DFT results

Q: What does SCAN give for tetragonal AgIn2Sn in P4mm?
A: The near-Fermi-level density of states (DOS, window half-width ≈ 0.2 eV) is 0.362 states/eV per atom.

Task: estimate the LDA result for cubic BaSrOsH6 in F-43m.
Answer: ⟨ε∞⟩ 4.677, mean long-wavelength refractive index 2.163 and extraordinary minus ordinary refractive index 0.000

Q: What does r2SCAN give for rhombohedral Co2NiSn2 in R3m (remark: without LO-TO splitting)?
A: The ω_max(Γ) is 237 cm^-1.

Task: estimate the DD-RSH-CAM result for monoclinic Cu2B2S3Se in C2.
Answer: computed lowest direct band-gap energy E_dir 2.932 eV

Task: estimate the TASK result for cubic Mn2CoAl in F-43m (shear strain of +4.5% between the [110] and [001] directions) (remark: doubtful: the run may have ended in a false, metastable or unconverged electronic or spin state).
Answer: net magnetization 2.0 μ_B/atom
Measurements on unstrained Mn2CoAl (F-43m) find a saturation moment per atom of 0.4825 μB (polycrystal, spontaneous magnetisation from isotherms at 2 K up to 10 T).

Task: estimate the PBEsol result for LaLuScCd3 in I4/mmm (on the lattice of LaLuScAg3).
Answer: computed band gap 0.0 eV

Q: What does HSE06 give for trigonal NbVW in P-3m1 (shear strain of +3.6% between the [0001] and [1-100] directions)?
A: The lowest optical phonon frequency at Γ (imaginary shown as negative) is 130.7 cm^-1.

Task: estimate the PBEsol result for hexagonal TiCd2 in P6/mmm.
Answer: longitudinal sound speed in the polycrystalline material 4.448 km/s, polycrystalline shear wave velocity 2.427 km/s and Debye temperature from elastic wave velocities 302.6 K

Q: What does PBEsol give for hexagonal Ti4ZnInP2 in P-6m2?
A: The near-Fermi-level density of states (DOS, window half-width ≈ 0.2 eV) is 0.717 states/eV per atom, the isotropic shear modulus μ (Hill approximation) is 54.94 GPa, the Young's modulus (Voigt–Reuss–Hill average) is 140.9 GPa, the C11 is 163.2 GPa, the C12 is 77.43 GPa and the C13 is 80.12 GPa.

Q: What does PBEsol+DMFT give for Ru5Ge in P2/m (+1% uniaxial strain along [010])?
A: The long-time d-shell moment in the paramagnet (maximum over sites) is 0.231 μ_B, the largest unscreened (instantaneous) d-shell local moment is 1.585 μ_B and the quasiparticle mass enhancement is 1.235.

Task: estimate the WC result for monoclinic Rb2H2S in C2/c.
Answer: computed band gap 3.2 eV

Task: estimate the LDA (VWN) result for tetragonal Au3InAl2 in P4/mmm.
Answer: near-Fermi-level density of states (DOS, window half-width ≈ 0.2 eV) 0.349 states/eV per atom

Q: What does MACE-MPA-0 (machine-learned potential) give for In4Ge2TeS in I-4?
A: The heat of formation is -0.2 eV per atom.

Task: estimate the r2SCAN+SOC result for tetragonal HfNb2N in P4/nmm.
Answer: near-Fermi-level density of states (DOS, window half-width ≈ 0.2 eV) 0.741 states/eV per atom

Task: estimate the PBEsol result for cubic perovskite BaMoO3 in Pm-3m (-1% uniaxial strain along [111]) (remark: without LO-TO splitting).
Answer: ω_max(Γ) 569 cm^-1

Task: estimate the PBEsol result for tetragonal Mg2SSe in P-4m2.
Answer: heat of formation -1.0 eV per atom